Mg2ZnN2 in #139 by BEEF-vdW => theoretical E_g (direct) 2.12 eV
Cu2Si2PN5 in Cmc21 by HSE06 hybrid DFT => theoretical E_g (direct) 3.78 eV
NaFe2CrS4 in P3m1 by r2SCAN meta-GGA => theoretical E_g (direct) 0.58 eV
KPbP in #186 by HSE06 hybrid DFT => theoretical E_g (direct) 1.03 eV
Ca2Fe3O8 in #2 by r2SCAN meta-GGA => theoretical E_g (direct) 1.28 eV
K2Ag4S3 in C2/m by HSE06 hybrid DFT => theoretical E_g (direct) 0.88 eV
TaAuZn in #216 by r2SCAN meta-GGA => theoretical E_g (direct) 0.38 eV
BeTe in #216 by r2SCAN meta-GGA => theoretical E_g (direct) 4.04 eV; vs expt.: smallest direct gap = 4.1 eV (zinc blende, 300 K, optical reflection)
vanadomalayaite (CaVSiO5) by r²SCAN+U => theoretical E_g (direct) 0.89 eV
Li5CuS3 in I-4m2 by HSE06 hybrid DFT => theoretical E_g (direct) 3.56 eV
Ba2ZnCl6 in #14 by HSE06 hybrid DFT => theoretical E_g (direct) 6.07 eV
CuSiO3 in #51 by HSE06 hybrid DFT => theoretical E_g (direct) 4.78 eV; vs expt.: CuSiO3 (dehydrated dioptase, R-3): band gap = 3.52 eV (powder, 300 K, UV-VIS reflectance)
FrAgAt2 in #129 by HSE06 hybrid DFT => theoretical E_g (direct) 2.33 eV
NaCrH4 in P21 by r2SCAN meta-GGA => theoretical E_g (direct) 2.74 eV
Eu2SeCl2 in #164 by r²SCAN+rVV10 => theoretical E_g (direct) 0.54 eV
FeScF8 in #225 by r²SCAN+U => theoretical E_g (direct) 1.57 eV